- tetragonal TaAg2CuSe4 (P-42m, tetragonal): PET-OMat-S (machine-learned potential) (remark: doubtful: the cell and its end members may not have kept one structure) energy of mixing from Cu3TaSe4 and Ag3TaSe4 in the P-43m structure -6.126 meV/atom
- orthorhombic NbTaN2 (Imm2, orthorhombic), neutral vacancy on the Nb sublattice (VNb), 32-atom supercell, elemental reference states: r2SCAN meta-GGA (remark: doubtful: it includes the strain energy of another functional's geometry) defect formation energy 3.5 eV
- MgCuSe2 (Pmn21), (100) surface, 4.0 Å film: DFT-LDA (remark: doubtful: it includes the strain energy of another functional's geometry) surface energy 0.5 J/m²
- tetragonal Nb3C2 (P4/mbm, tetragonal): r2SCAN meta-GGA volume 12 Å³ per atom
- hexagonal BaTiO3 (P63/mmc), In substituting for Ti (site 2 of 2), 1 in 6: DFT (PBE) (remark: doubtful: the moment doesn't fit the electron count, so bands are partly filled on this k-mesh) net spin moment of the cell 0.897 μB, largest spin moment on one atom 0.095 μB
- orthorhombic Ca2BaAs2(100) (Cmc21, orthorhombic), 6.9-Å-thick slab: DFT (PBEsol) electron affinity 3.2 eV
- GaAlN2 (P4/mmm), (110) surface, 18.6 Å film: PBE0@PBE ionization potential 5.5 eV
- 2H-MoS2, neutral S-on-Mo antisite (SMo), +1% biaxial strain in the (0001) plane, 24-atom supercell: non-SCC DFTB+LJ (tight binding) calculated widest gap near the Fermi level 0.204 eV, calculated gap between filled and empty levels 0.193 eV
- rhombohedral SiGe (R-3m, rhombohedral), S incorporated on the Ge sublattice (SGe), 1-in-14 replacement: DFT (PBEsol) calculated gap between filled and empty levels 0.192 eV
- orthorhombic PdSeS(100) (Pca21, orthorhombic), 5.8-Å-thick slab: DFT (PBEsol) mean distance to the nearest neighbour 2.279 Å, distance between the film's outermost nuclei 4.570 Å, shortest distance between two atoms 2.277 Å
- rhombohedral AlGaPSb(11-20) (R3m, rhombohedral), 8.3-Å-thick slab: WC ionization potential 5.1 eV
- B2 GaNi, neutral vacancy on the Ni sublattice (VNi), 32-atom host supercell: r²SCAN+SOC density of states within about 0.4 eV of the Fermi level 0.436 states/eV per atom
- rhombohedral GaInS3 (R3c, rhombohedral): PBE+D2 (remark: doubtful: the gap is so narrow that the bands may be crossed or inverted) calculated band gap 0.1 eV [measured: GaInS3 (P61): band gap 2.73 eV (imaging spectroscopic ellipsometry)]
- TiTaC2 (R-3m): DFT (PBEsol) volume 10 Å³ per atom
- cubic Al4As3P (P-43m, cubic): DFT (PBEsol) hole mass (harmonic mean over directions) 0.260 m_e, shear modulus (Hill average) 40.97 GPa, Young's modulus (Hill average) 104.2 GPa, highest zone-centre vibration of the computed cell 394.9 cm⁻¹, energy of mixing from AlAs and AlP in the F-43m structure 5.049 meV/atom, Poisson's ratio (Hill average) 0.271
- orthorhombic ZrSrO3(001) (Pnma, orthorhombic), 11.7-Å-thick slab: RPBE (remark: doubtful: it includes the strain energy of another functional's geometry) surface energy 1.0 J/m²
- zinc-blende CdTe(110) (F-43m, cubic), 6.9-Å-thick slab: PBE+D3 electron affinity 3.7 eV [measured: CdTe (F-43m): electron affinity 4.5 eV (300 K)]
- TaMoSe4 (P-6m2), Cl substituting for Se (next to 3 Mo), 1 in 16: PBE+D3(BJ) substitution energy 0.3 eV
- LuLa (P-6m2): revPBE+D3(BJ) (remark: doubtful: it includes the strain energy of another functional's geometry) energy of formation 0.1 eV per atom
- Sr2HfZrO6 (P21/c), (001) surface, 5.9 Å film: HSE06@PBE calculated band gap 4.7 eV
- SnSi3Ge4 (P-43m): LAK (remark: doubtful: it includes the strain energy of another functional's geometry) energy of mixing from SiGe and SnGe in the F-43m structure 55.02 meV/atom
- orthorhombic Mo4Ta(010) (Fmmm, orthorhombic), 4.5-Å-thick slab: DFT (PBE) calculated band gap 0.0 eV
- orthorhombic Cs5Cl3Br2 (Cmmm, orthorhombic), neutral vacancy on the Br sublattice (VBr), 30-atom host supercell: DFT (PBEsol) largest spin moment on one atom 0.022 μB
- rhombohedral Cd3SSe2 (R3, rhombohedral), P incorporated on the S sublattice (PS) (site 2 of 2), 1-in-4 replacement: r2SCAN meta-GGA lattice constant a 7.387 Å, lattice constant c 21.12 Å, mean distance from the doped site to its 4 nearest neighbours 2.513 Å, change in volume per atom -0.024 %
- rhombohedral Ga5P4As(11-20) (R3m, rhombohedral), 7.9-Å-thick slab: DFT (PBE) mean distance to the nearest neighbour 2.370 Å, distance between the film's outermost nuclei 6.696 Å, shortest distance between two atoms 2.345 Å
- tetragonal GaIn3Te4 (I-42m, tetragonal), Fe incorporated on the Ga sublattice (FeGa), 1-in-4 replacement: r2SCAN meta-GGA lattice constant a 8.557 Å, lattice constant c 6.991 Å, mean distance from the doped site to its 4 nearest neighbours 2.630 Å, change in volume per atom -0.651 %
- Ruddlesden-Popper Ba2SnO4 (I4/mmm), (001) surface, 19.8 Å film: RPBE (remark: doubtful: it includes the strain energy of another functional's geometry) surface energy 0.4 J/m²
- tetragonal Mn3MgTe4 (P-4m2, tetragonal), neutral Mn-on-Mg antisite (MnMg), 32-atom host supercell: B3LYP calculated widest gap near the Fermi level 2.949 eV, calculated gap between filled and empty levels 2.949 eV, net spin moment of the cell 5 μB, largest spin moment on one atom 4.341 μB
- monoclinic InAl2P2As (Cm, monoclinic): DFT (PBE) density 3.609 g/cm³, mean distance to the nearest neighbour 2.436 Å, lattice constant a 21.04 Å, lattice constant b 4.043 Å, lattice constant c 7.014 Å, β of the conventional cell 109.4 °
- hexagonal close-packed Rh: AM05 density of states within about 0.2 eV of the Fermi level 1.568 states/eV per atom, mean Fermi velocity 4.202 10⁵ m/s
- MgZn3O4 (R3m), (11-20) surface, 4.8 Å film: DFT (PBEsol) electron affinity 3.9 eV
- rhombohedral CuPdSi4 (R-3m, rhombohedral): optB86b-vdW (remark: doubtful: it includes the strain energy of another functional's geometry) energy of formation 0.0 eV per atom